Computed values

In the lab, BaSi2 (P-3m1) shows a volume of 25.20 Å³/atom (diffraction). When cubic barium silicide is calculated with vdW-DF3-opt2, the V/N is 25.3 Å3/atom. When Y2AuAg3 (P4mm) is calculated with HSE06, the compression modulus is 82 GPa. We ran HSE06 on Ga4GeSb2Te (Cm, #8) and found that its calculated bandgap energy is 0.29 eV. We ran mBEEF on Rh3In4 (R-3m, #166) and found that its E_f is -0.47 eV atom⁻¹. When 211 MAX phase Hf2AlC is calculated with r2SCAN+SOC, the N(E) within ~0.2 eV of EF is 0.272 states/eV per atom. Experiment gives B2O3 (P3121) a formation enthalpy of -1272.8 kJ/mol (hexagonal, 298 K). When α-B2O3 (P3121) (started as P31) is calculated with BLYP (remark: doubtful: it includes the strain energy of another functional's geometry), the E_f is -2.47 eV atom⁻¹. We ran BLYP on MoCrW (P-4m2, #115) and found that its N(E) within ~0.4 eV of EF is 1.225 states/eV per atom. We ran PET-OMAD-S (machine-learned potential) on Ba2Au2Zn (C2/m, #12) (under biaxial strain of +0.8% in the (001) plane) and found that its strain energy is 0.633 meV atom⁻¹ and its mean in-plane normal stress in the tension-positive convention is 0.430 GPa. When PtCo5 (P-62m, #189) is calculated with PBEsol, the polycrystalline longitudinal elastic wave velocity vl is 5.768 km s⁻¹, the polycrystalline shear wave velocity is 3.076 km s⁻¹ and the elastic Debye temperature θD is 456.4 K. When Ca2FeTaO6 (P4/mmm, #123) is calculated with TPSS, the net spin moment is 0.36 μB/atom. We ran HSE06 on CaAg2GeS4 (I-42m, #121) (-1% uniaxial strain parallel to [001]) and found that its average strain perpendicular to the loading direction is 0.246 %. We ran HSE06 on KRuO3 (P21/c, #14) (under biaxial strain of -0.5% in the (001) plane) and found that its calculated bandgap energy is 2.34 eV. We ran PET-OMat-S (machine-learned potential) on Fe2Te (C2/m, #12) (remark: without LO-TO splitting) and found that its top zone-centre optical mode is 273 cm^-1. We ran r2SCAN+D3(BJ) on Ag3Cu4 (I4/mmm, #139) (under biaxial strain of -3% in the (001) plane) and found that its N(E) within ~0.2 eV of EF is 0.283 states/eV per atom. We ran AM05 on Cu6Hf2TaAs6 (P-31m) (+3% biaxial strain in the (11-20) plane) and found that its N(E) within ~0.4 eV of EF is 0.367 states/eV per atom. We ran vdW-DF-cx on Ba2CaB6O12 (R-3) and found that its mh* (harmonic average over directions) is 2.795 mₑ.